ZrNi2Cu3 (space group P6/mmm) by PET-OMat-S (machine-learned potential) -> K0 149 GPa
Sc₄Ir₂Pt (space group R3̄m, rhombohedral) by MACE-MPA-0 (machine-learned potential) -> K0 124 GPa
Cd₃ZnSe₃Te (space group P3m1, trigonal) by PBEsol -> K0 51 GPa
CdAlInGeSbAs₃ (space group P1, triclinic) by PBEsol -> K0 57 GPa
ordered CdS₀.₆Te₀.₄ (space group Imm2, orthorhombic) by PBEsol -> K0 51 GPa
Al₅Y (space group P4/mmm, tetragonal) by HSE06 -> K0 69 GPa
InGa₂Al₂P₅ (space group I4̄m2, tetragonal) by GFN1-xTB (tight binding) -> K0 71 GPa
hexagonal La2O3 (space group P-3m1) by PBEsol -> K0 124 GPa [measured: bulk modulus = 113 GPa (powder, high-pressure equation of state)]